First-principles data

Ni2SeS (P21/m) by r2SCAN+rVV10 -> magnetization M 0.0 Bohr magnetons per atom
TiV5Ga2 (R3m) by DFT-r2SCAN -> shear modulus of elasticity 60 GPa, E 157 GPa
InF3 (P6322), no spin by DFT-r2SCAN -> ρ_calc 5.02 g/cc, cohesion energy 4.06 eV/atom [expt.: InF3 (R-3c): cohesive energy = 4.31 eV per atom (heats of formation); InF3 (hexagonal, R-3c): density = 4.39 g/cm³ (298 K)]
NiTeSe5 (P-1) by r2SCAN+rVV10 -> ρ_calc 5.73 g/cc, energy relative to competing phases 115 meV atom⁻¹, cohesion energy 3.03 eV/atom, density of states at the Fermi level 0.13 per eV per atom
Co2MnO5(OH) (Cm) by r2SCAN+rVV10 -> shear modulus of elasticity 102 GPa, E 259 GPa
magnesium mercury cadmium telluride (Mg2HgCdTe4) (I-4) by DFT-HSE06 -> calculated E_gap 2.0 eV
Al4Ge3SiSe4 (P3m1), (11-23)-oriented surface by r2SCAN+rVV10 -> γ_surf 0.9 J m-2
FeCoRhSbAs4 (P63mc) by r2SCAN+rVV10 -> enthalpy of formation 0.0 eV/atom
Zr3O3N2 (Cmcm) by DFT-r2SCAN -> atomic volume 14 Å3/atom
ramsdellite MnO2 (Pnma) by r2SCAN+U -> site magnetic moment (max.) 2.59 μB, volume magnetization μ_0M 0.00 T, energetic preference for ferromagnetism over the lowest-lying alternative ordering -25.4 meV per magnetic atom [expt.: MnO2 (rutile, P42/mnm): ordered moment = 2.34 μB (for Mn, neutron scattering)]
hexagonal WC by DFT-r2SCAN -> ρ_calc 15.61 g/cc, cohesion energy 7.97 eV/atom, density of states at the Fermi level 0.136 per eV per atom [expt.: density = 15.6 g/cm³ (ceramic, hot-pressed), cohesive energy = 8.31 eV per atom (hexagonal, atomization energy from thermochemical data at 298 K)]
CrRuAl3 (P4/nmm) by DFT-r2SCAN -> enthalpy of formation -0.5 eV/atom
Sb2SiSe5 (P21/c) by r2SCAN+rVV10 -> ρ_calc 5.00 g/cc, energy relative to competing phases 31 meV atom⁻¹, cohesion energy 3.33 eV/atom
Re4FeAlB2 (P-6m2) by DFT-r2SCAN -> site magnetic moment (max.) 3.16 μB, volume magnetization μ_0M 0.00 T, Fermi-level spin polarization magnitude 0.00 %, energetic preference for ferromagnetism over the lowest-lying alternative ordering -44 meV per magnetic atom
lutetium copper oxide (LuCuO3) (P6122) by r2SCAN+U -> calculated direct gap E_g^dir 0.45 eV
LaTh3Co8 (P-4m2) by DFT-r2SCAN -> K_0 105 GPa